Calculated properties

intermetallic MnFeIrSn (Pmmm) by DFT-PBEsol -> lowest zone-center optical phonon frequency (negative if imaginary) 102.1 1/cm
NbW2Au3 (P4/mmm) by DFT-HSE06 (remark: doubtful: it includes the strain energy of another functional's geometry) -> ΔEf 0.4 eV/atom
intermetallic MgTaCo2 (P4/mmm), -0.8% (001) biaxial strain by HISS -> theoretical band-gap energy 0.0 eV
intermetallic ZrIr2Fe (P4/mmm) by LDA (VWN) -> net magnetic moment μ 0.4 Bohr magnetons per atom
MoO3-II (P21/m), under uniaxial strain of -1.5% in the [001] direction by r2SCAN+rVV10 -> volume 12 Å³/atom; vs observed: unstrained MoO3 (Pnma): volume 12.69 Å³/atom (diffraction)
Nb2CSi (Imm2) by PET-MAD-S 1.6 (machine-learned potential) (remark: without LO-TO splitting) -> ω_max(Γ) 558 1/cm
Be8Se7O (P3m1) by PET-OMAD-S (machine-learned potential) -> polycrystalline transverse sound velocity 3.678 km s⁻¹, θD from elastic constants 487.3 K
rhombohedral perovskite KNbO3, under uniaxial strain of +1.5% in the [1-100] direction by DFT-PBEsol -> lowest zone-center optical phonon frequency (negative if imaginary) 145.4 1/cm, mean electronic dielectric constant ε∞ 5.495, isotropically averaged refractive index n(λ → ∞) 2.344; vs observed: unstrained KNbO3 (Amm2): electronic permittivity 4.69; unstrained KNbO3 (amorphous): refractive index 2.119 (barrier layer amorphised by He ion implantation, waveguide mode profiling)
cadmium mercury zinc sulfide Cd2HgZnS4 (Pmm2) by DFT-PBEsol -> polycrystalline transverse sound velocity 1.917 km s⁻¹, θD from elastic constants 224.7 K
intermetallic MgTiCuZn (F-43m) by DFT-r2SCAN -> density of states N(E) averaged over approximately EF ± 0.2 eV 0.485 states/eV per atom, average Fermi velocity 4.657 10⁵ m/s
lanthanum cobalt silicide LaCoSi2 (Cmcm) by AM05+SOC -> net magnetic moment μ 0.1 Bohr magnetons per atom
Sn3SiGe4 (Cm), under uniaxial strain of +1.5% in the [001] direction by DFT-HSE06 -> volume 27 Å³/atom
tantalum titanium tungsten carbide TaTi2W3C3 (P3m1) by HSEsol -> density of states N(E) averaged over approximately EF ± 0.2 eV 0.301 states/eV per atom
Ru2PtNi (Cmmm) by DFT-PBEsol (remark: without LO-TO splitting) -> ω_max(Γ) 255 1/cm
B2 NiMn, under uniaxial strain of +3% in the [111] direction by DFT-HSE06 -> lowest zone-center optical phonon frequency (negative if imaginary) 226.0 1/cm
titanium copper germanide Ti2CuGe (P4/mmm), +1% (001) biaxial strain by DFT-PBEsol (remark: without LO-TO splitting) -> ω_max(Γ) 324 1/cm
intermetallic Ti2Ta5Mo (I4/mmm) by DFT-PBEsol -> K0 190 GPa
Ga4AlAs2N3 (P1) by DFT (LDA) -> ΔEf -0.5 eV/atom
Nb3WSn2 (Amm2) by DFT-r2SCAN (remark: without LO-TO splitting) -> ω_max(Γ) 225 1/cm
barium bismuth oxide BaBi2O4 (C2/m), +2.4% (100) biaxial strain by HSE06+D3(BJ) -> lowest zone-center optical phonon frequency (negative if imaginary) 41.78 1/cm
Mn3HgS3Te (Pmm2) by SevenNet-0 (machine-learned potential) (remark: not the ground state) -> lowest zone-center optical phonon frequency (negative if imaginary) 27.65 1/cm
In2MnCuF6 (Fm-3m) by MACE-MPA-0 (machine-learned potential) -> volume 15 Å³/atom
Pt2AgCu (P4mm) by rev-vdW-DF2 -> density of states N(E) averaged over approximately EF ± 0.2 eV 0.882 states/eV per atom, average Fermi velocity 3.950 10⁵ m/s
L12 VPd3, +0.8% (111) biaxial strain by DFT-PBEsol (remark: not the ground state) -> theoretical band-gap energy 0.0 eV
CuAgHgSnS4 (I-4), +0.75% (001) biaxial strain by DFT-PBEsol -> elastic strain energy 0.431 meV/atom, average in-plane normal stress (+ tensile, − compressive) 0.414 GPa
intermetallic Cu2NiSn (P4/mmm) by BLYP -> ΔEf 0.1 eV/atom; vs observed: Cu2NiSn (alloy, Fm-3m): formation enthalpy -56.39 kJ/mol (298 K, tin solution drop calorimetry)
gallium aluminum arsenide GaAl2As3 (I-4m2), external pressure of 2 GPa by DFT-r2SCAN (remark: without LO-TO splitting) -> ω_max(Γ) 404 1/cm
Cs2GeF2Cl4 (I4/mmm), external pressure of 4 GPa by r2SCAN+D3(BJ) (remark: without LO-TO splitting) -> ω_max(Γ) 566 1/cm
ZrIrRhNi (Pmmm) by SevenNet-l3i5 (machine-learned potential) -> ΔEf -0.6 eV/atom
Zn4SSe2Te (Pmm2) by mBEEF (remark: doubtful) -> harmonic average of the effective mass of holes over crystal directions 0.331 m_0
intermetallic Co6ZnGaSn4 (P6/mmm), keeping the Co6ZnGaGe4 lattice by DFT-PBEsol -> theoretical band-gap energy 0.0 eV
CuNbAl2 (P4/mmm) by DFT-PBEsol -> ΔEf -0.4 eV/atom